tetragonal MnRuPtNi<sub>9</sub> (space group P4mm)
functional: MACE-MPA-0 (machine-learned potential)
single-crystal elastic constant C44: 123.5 GPa
polycrystalline Poisson's ratio ν (Hill average): 0.300
polycrystalline longitudinal sound velocity: 5.662 km/s
polycrystalline shear wave velocity: 3.027 km/s
Debye temperature Θ<sub>D</sub> from the average sound velocity: 441.7 K

trigonal Ge<sub>2</sub>SbBiS<sub>5</sub> (space group P3m1)
functional: rev-vdW-DF2
calculated band gap: 0.52 eV

hexagonal BaAlSi (space group P-6m2), (0001)-plane biaxial strain: -1.5%
functional: AM05
lowest Γ-point phonon frequency excluding acoustic modes (imaginary reported as negative): 105.5 cm^-1

Hg4TeSe3 (space group P-43m), +3% biaxial strain in the (001) plane
functional: RPBE+D3
calculated band gap: 0.00 eV

tetragonal Pt<sub>4</sub>AgAuIn<sub>2</sub> (space group P4/mmm)
functional: DFT (PBE)
volume: 17.2 Å3/atom

trigonal CuAgB<sub>2</sub>C<sub>2</sub> (space group P-3m1)
functional: DFT (PBEsol)
mean density of states in a window of roughly ±0.2 eV centred on E<sub>F</sub>: 0.172 states/eV per atom

Ti2Ag (space group I4/mmm)
functional: DFT-LDA
calculated band gap: 0.00 eV

rhombohedral EuLaAu<sub>7</sub> (space group R-3m)
functional: PBE+U
magnetic moment per atom: 0.81 Bohr magnetons per atom

monoclinic Pd<sub>3</sub>Ir (space group C2/c)
functional: DFT (PBEsol)
mean density of states in a window of roughly ±0.2 eV centred on E<sub>F</sub>: 1.502 states/eV per atom

monoclinic PbSnSTe (space group C2/m)
functional: DFT (PBE)
shortest bond length from Sn to its first coordination sphere: 2.905 Å
longest Sn bond length in the first coordination shell: 3.223 Å

magnetite (Fe<sub>3</sub>O<sub>4</sub>) (space group Fd-3m)
functional: DFT (PBE)
remark: not the ground state
mean density of states in a window of roughly ±0.4 eV centred on E<sub>F</sub>: 0.967 states/eV per atom
electron spin polarization in an energy window around E<sub>F</sub>: -31.32 %
maximum atom-resolved spin moment: 3.877 Bohr magnetons
experimental value: ordered moment 4 μB (powder, for Fe, 298 K, A (tetrahedral) site, room temperature uncertain)

TiSnS4 (space group P-3m1)
functional: LAK
remark: doubtful: it includes the strain energy of another functional's geometry
formation energy from the elements: -0.96 eV atom⁻¹

orthorhombic WIrO<sub>4</sub> (space group Cmmm), uniaxial strain ∥ [010]: -1.6%
functional: DFT-LDA
lattice parameter along the a axis: 6.457 Å
unit-cell parameter b: 6.522 Å
unit cell dimension c: 3.029 Å
crystallographic density D<sub>x</sub>: 11.46 g/cm³
mean nearest-neighbor separation: 1.945 Å
shortest bond length from Ir to its first coordination sphere: 1.967 Å

trigonal CsFeS<sub>2</sub>O<sub>8</sub> (space group P-3m1)
functional: r2SCAN meta-GGA
calculated E<sub>g</sub> sampled on the k-grid (possibly larger than the full-zone gap, set to 0 when less than 0.1 eV): 1.66 eV

rhombohedral ordered In<sub>0.5</sub>Ga<sub>0.5</sub>Sb<sub>0.75</sub>P<sub>0.25</sub> (space group R3m), (0001)-plane biaxial strain: -1%
functional: PET-OMat-S (machine-learned potential)
volume: 30.5 Å3/atom

orthorhombic Pt<sub>5</sub>PdGe<sub>2</sub>Si (space group Amm2), under 3 GPa
functional: r2SCAN+rVV10
mean density of states in a window of roughly ±0.2 eV centred on E<sub>F</sub>: 0.209 states/eV per atom

cubic Cu<sub>2</sub>O<sub>3</sub> (space group Pn-3m)
functional: r2SCAN meta-GGA
mean density of states in a window of roughly ±0.2 eV centred on E<sub>F</sub>: 0.844 states/eV per atom

tetragonal HfSiC<sub>2</sub> (space group P-4m2)
functional: DFT (PBE)
bulk modulus B<sub>0</sub>: 167 GPa

rhombohedral Li<sub>8</sub>PbO<sub>6</sub> (space group R-3), [1-100], [0001] shear strain component = +4.5%
functional: PBE+D3
m<sub>e</sub>*: 0.68 mₑ

orthorhombic NbTa<sub>5</sub>IrPt (space group Pmm2)
functional: PET-MAD-S 1.6 (machine-learned potential)
volume: 16.9 Å3/atom

ZrSe<sub>2</sub>, nanosheet, -2.4% uniaxial strain along the shortest lattice vector
functional: GFN1-xTB (tight binding)
lowest Γ-point phonon frequency excluding acoustic modes (imaginary reported as negative): 112.7 cm^-1

cuprite (Cu<sub>2</sub>O)
functional: DFT (PBEsol)
volume: 12.5 Å3/atom
experimental value: volume 12.96 Å³/atom (diffraction)

hexagonal ordered Ge<sub>1.5</sub>Si<sub>1.5</sub>N<sub>4</sub> (space group P-6)
functional: DFT (PBEsol)
lattice parameter along the a axis: 7.835 Å
unit cell dimension c: 2.995 Å
crystallographic density D<sub>x</sub>: 4.320 g/cm³
mean nearest-neighbor separation: 1.766 Å
shortest bond length from Si to its first coordination sphere: 1.736 Å
longest Si bond length in the first coordination shell: 1.756 Å

orthorhombic ordered Mg<sub>0.5</sub>Cd<sub>0.5</sub>S<sub>0.5</sub>Se<sub>0.5</sub> (space group Pmm2), -3% equibiaxial strain in (001), other strain components zero
functional: DFT (PBEsol)
E<sub>strained</sub> − E<sub>unstrained</sub>: 17.63 meV atom⁻¹
average of the two in-plane principal stresses (tension taken as positive): -3.966 GPa

D019 YAl<sub>3</sub>, (0001)-plane biaxial strain: -3.6%
functional: DFT (PBEsol)
average of the two in-plane principal stresses (tension taken as positive): -3.982 GPa

hexagonal GaN (space group P6<sub>3</sub>/mmc), initial structure: P63/mmc
functional: HSE06@PBE
calculated band gap: 2.19 eV
experimental value: GaN (hexagonal): band gap 3.4 eV (298 K, direct, approximate)

Sn2SSe3 (space group P-6m2)
functional: PBE+D3(BJ)
remark: without LO-TO splitting
ω<sub>max</sub>(Γ): 263 cm^-1

rhombohedral Ni<sub>3</sub>Cu<sub>3</sub>Sn<sub>2</sub> (space group R-3m)
functional: PW91
mean density of states in a window of roughly ±0.2 eV centred on E<sub>F</sub>: 0.439 states/eV per atom

Si2CO6 (space group C222)
functional: DFT (PBE)
remark: without LO-TO splitting
ω<sub>max</sub>(Γ): 1234 cm^-1

hexagonal SiC (space group P6<sub>3</sub>/mmc)
functional: DFT-LDA
volume: 14.0 Å3/atom
experimental value: SiC (27-layer polytype, R3m): volume 10.34 Å³/atom (diffraction)

monoclinic ordered Al<sub>1.5</sub>Ga<sub>1.5</sub>As<sub>2</sub>Bi (space group Cm)
functional: DFT (PBE)
formation energy from the elements: -0.23 eV atom⁻¹

Ag3SBr (space group R32)
functional: PET-OMAD-S (machine-learned potential)
lowest Γ-point phonon frequency excluding acoustic modes (imaginary reported as negative): -44.89 cm^-1